{"compound": "Ti3AlC2", "space_group": "P63/mmc", "method": "vdW-DF2", "remark": "without LO-TO splitting", "highest phonon wavenumber at q = 0 (without LO–TO splitting) [cm-1]": 616, "experiment": "highest zone-centre phonon 663 cm⁻¹ (by Raman scattering)"}
{"compound": "tetrahedrite Cu₁₂Sb₄S₁₃", "method": "BEEF-vdW", "isotropic modulus of rigidity [GPa]": 13.0, "isotropic Young's modulus [GPa]": 35.9, "polycrystalline Poisson's ratio ν": 0.375, "C11 [GPa]": 66.0, "C12 [GPa]": 38.9, "C13 [GPa]": 38.9, "experiment": "Young's modulus 34 GPa (tetrahedrite), Poisson's ratio 0.34 (tetrahedrite, synthetic)"}
{"compound": "hcp Tm", "method": "PBE+D3", "P-wave velocity [km s⁻¹]": 3.08, "v_T [km s⁻¹]": 1.85, "Θ_D [K]": 198, "experiment": "longitudinal speed of sound 3.009 km/s (293 K), transverse speed of sound 1.809 km/s (293 K), Debye temperature 200 K (compiled low-temperature limit)"}
{"compound": "magnetite (Fe₃O₄)", "space_group": "No. 227", "method": "LDA", "E_f [eV/atom]": -1.39, "experiment": "formation enthalpy -1118.4 kJ/mol (α, 298 K)"}
{"compound": "BaY₂CuO₅", "space_group": "No. 62", "method": "r²SCAN0", "E_f [eV/atom]": -3.06, "experiment": "formation enthalpy -2660 kJ/mol (orthorhombic Pnma, 298 K, dissolution calorimetry)"}
{"compound": "zabuyelite (Li₂CO₃)", "space_group": "No. 15", "method": "r2SCAN", "unit cell dimension a [angstrom]": 8.325, "lattice parameter c [angstrom]": 6.156, "beta [deg]": 114.19, "experiment": "a = 8.361, b = 4.977, c = 6.196 Å (298 K, neutron powder diffraction, on the paper's own axes)"}
{"compound": "spinel ZnGa₂O₄", "space_group": "No. 227", "method": "r²SCANh", "calculated bandgap energy [eV]": 4.22}
{"compound": "baryte (BaSO₄)", "method": "RPBE", "E_f [eV/atom]": -2.07, "experiment": "formation enthalpy -1473.2 kJ/mol, or -2.5448 eV/atom (298 K)"}